Task: estimate the GFN1-xTB (tight binding) result for SnGe2Si5 (P3m1).
Answer: volume 24 Å³/atom

Q: What does DFT (r2SCAN) give for CaLu2S3 (P-3m1)?
A: The volume is 20 Å³/atom.

Q: What does DFT (r2SCAN) give for Al4P2AsSb (Amm2) (+1.5% biaxial strain in the (001) plane)?
A: The volume is 23 Å³/atom.

Task: estimate the hybrid DFT (HSE06) result for Hf2Zr2TiCrN6 (C2) (remark: not the ground state).
Answer: volume 11 Å³/atom

Task: estimate the PET-OMat-S (machine-learned potential) result for Pb5Se3Te2 (Immm).
Answer: volume 32 Å³/atom

Q: What does hybrid DFT (HSE06) give for BiCuO4 (Cmmm) ((001) biaxial strain, ε = +0.5%)?
A: The volume is 11 Å³/atom.

Task: estimate the PET-OMat-S+D3(BJ) (machine-learned potential) result for Rb3LuBr6 (R-3).
Answer: volume 39 Å³/atom

Task: estimate the DFT (r2SCAN) result for Ga2NSb (Cm).
Answer: volume 20 Å³/atom

Q: What does PET-OMat-S (machine-learned potential) give for MgHfIr2 (Immm)?
A: The volume is 16 Å³/atom.

Q: What does PET-OMAD-S (machine-learned potential) give for SrO2 (C2/c) (at 5 GPa)?
A: The volume is 13 Å³/atom.
Experiment gives SrO2 (I4/mmm) at ambient pressure a volume of 13.76 Å³/atom (diffraction).

Q: What does r2SCAN+D3(BJ)-ATM give for NaLiTiTeO6 (R3)?
A: The volume is 12 Å³/atom.

Task: estimate the SevenNet-0 (machine-learned potential) result for Cs4Sn3PbSb4 (P3m1) ((10-10) biaxial strain, ε = -0.8%).
Answer: volume 43 Å³/atom

Q: What does SOGGA give for Ir2Te (P6_3/mmc)?
A: The volume is 18 Å³/atom.

Task: estimate the DFT (r2SCAN) result for In6AlSb7 (R3m).
Answer: volume 34 Å³/atom

Q: What does SevenNet-l3i5 (machine-learned potential) give for CuAg3In2 (P2/m)?
A: The volume is 19 Å³/atom.

Q: What does PET-OMAD-S (machine-learned potential) give for ZrAl2Ga (I4/mmm)?
A: The volume is 17 Å³/atom.

Q: What does DFT (r2SCAN) give for Sc3LiIn3Si2 (P-62m)?
A: The volume is 19 Å³/atom.

Task: estimate the HISS result for CaRu2P2 (I4/mmm).
Answer: volume 16 Å³/atom

Q: What does DFT (r2SCAN) give for Al5N2P2Sb (R3m)?
A: The volume is 17 Å³/atom.

Q: What does PET-MAD-S 1.6 (machine-learned potential) give for Y3PdCu2 (P4/mmm)?
A: The volume is 21 Å³/atom.

Task: estimate the r2SCAN+D3(BJ)-ATM result for ZrSnSSe3 (P3m1) (under 2 GPa).
Answer: volume 24 Å³/atom

Q: What does rev-vdW-DF2 give for AuGeTe4 (C2/m) ((010) biaxial strain, ε = +2.4%)?
A: The volume is 29 Å³/atom.

Task: estimate the hybrid DFT (HSE06) result for HfAu4 (I4/m).
Answer: volume 18 Å³/atom

Task: estimate the DFT (r2SCAN) result for Cr3N (P6322) (-3% biaxial strain in the (0001) plane).
Answer: volume 10 Å³/atom